Calculated properties

Task: estimate the HSE06@PBE result for bismuth disulfide (BiS₂) in C2/m (+2% biaxial strain in the (001) plane).
Answer: calculated E_gap 1.58 eV
Experiment gives unstrained BiS2 (C2/m) an optical gap of 1.1 eV (at an unstated temperature, by UV-Vis-NIR spectroscopy).

Task: estimate the HSE06 hybrid DFT result for Cs2Pb2Cl3Br3 in Cm.
Answer: calculated E_gap 2.25 eV
As measured, CsPbBr1.5Cl1.5 (alloy, Pnma) has a band gap of 2.6 eV (diffuse reflectance).

Task: estimate the HSE06 hybrid DFT result for gallium mononitride (GaN) (on the lattice of AlN).
Answer: calculated E_gap 4.02 eV
Measurements on unstrained GaN (P63mc) find a band gap of 3.39 eV (300 K).

Q: What does DFT (PBEsol) give for TiMo₂ in Fmmm (+2% uniaxial strain along [010])?
A: The calculated E_gap is 0.00 eV.

Q: What does HSEsol give for bromide of Millon's base (Hg₂NBr) in R3m (at 2 GPa)?
A: The calculated E_gap is 0.00 eV.

Q: What does DFT (PBEsol) give for TlNa₂ in P6/mmm?
A: The calculated E_gap is 0.00 eV.

Task: estimate the PBE0 result for ordered Hf₀.₅Ti₀.₅I₄ in P2.
Answer: calculated E_gap 2.55 eV

Task: estimate the DFT (PBEsol) result for LiCuS in P6₃/mmc (+3% biaxial strain in the (0001) plane, other dimensions held).
Answer: calculated E_gap 0.47 eV
Experimentally, LiCuS (phase not stated) has an optical gap of 2.5 eV (assuming forbidden direct transition, sputtered film, optical transmission and reflection).

Q: What does r2SCAN meta-GGA give for luzonite Ga3AlAs4 in P-43m?
A: The calculated E_gap is 1.30 eV.
When Ga0.75Al0.25As (alloy, F-43m) is measured, the band gap is 1.81 eV (film, 300 K, direct, reflectivity).

Q: What does PBE+D3(BJ) give for ordered AlP₀.₅As₀.₅ in R3m?
A: The calculated E_gap is 1.35 eV.

Q: What does r2SCAN meta-GGA give for a two-dimensional structure of WMoS₂Te₂ (+4.8% biaxial strain in its plane)?
A: The calculated E_gap is 0.69 eV.

Task: estimate the DFT (PBEsol) result for Cr₂CN in R-3m (spins alternating (0001) planes).
Answer: calculated E_gap 0.00 eV

Task: estimate the WC result for NaLi₂Te₃ in P-62m.
Answer: calculated E_gap 0.00 eV

Q: What does GW (G0W0 from PBE) give for MgCdF4 in Cmmm?
A: The calculated E_gap is 7.64 eV.

Task: estimate the RPBE result for K₂OsF₅Br in I4mm.
Answer: calculated E_gap 0.00 eV

Task: estimate the PBE0@PBE result for Cs₂Au₂I₃Cl₃ in Fmm2 (-1.2% uniaxial strain along [001]).
Answer: calculated E_gap 2.12 eV

Task: estimate the HSE06 hybrid DFT result for a two-dimensional structure of Hf₂SnS₅Se.
Answer: calculated E_gap 1.61 eV

Task: estimate the DFT (PBEsol) result for SrZrZn₄Si₄ in P4mm.
Answer: calculated E_gap 0.00 eV

Q: What does rev-vdW-DF2 give for K₂TaNbO₆ in P4/mmm (at 8 GPa)?
A: The calculated E_gap is 1.51 eV.
When KTa0.5Nb0.5O3 (alloy) at ambient pressure is measured, the band gap is 3.6 eV.

Task: estimate the DFT-LDA result for Ta4ZrCN4 in R3m (at 7.5 GPa).
Answer: calculated E_gap 0.00 eV

Task: estimate the GFN1-xTB (tight binding) result for SnGeSi₄N₈ in Pm (-3% uniaxial strain along [001]).
Answer: calculated E_gap 1.72 eV

Task: estimate the DFT (PBEsol) result for Ru8N5 in P4/mmm (on the lattice of Ta8N5).
Answer: calculated E_gap 0.00 eV

Task: estimate the PBE+D3(BJ) result for defect chalcopyrite cadmium indium selenide.
Answer: calculated E_gap 0.88 eV
When it is measured, the band gap is 1.3 eV (β, indirect, absorption edge).

Task: estimate the HSE06@PBE result for ordered InSe₀.₅S₀.₅ in P2₁/m.
Answer: calculated E_gap 1.22 eV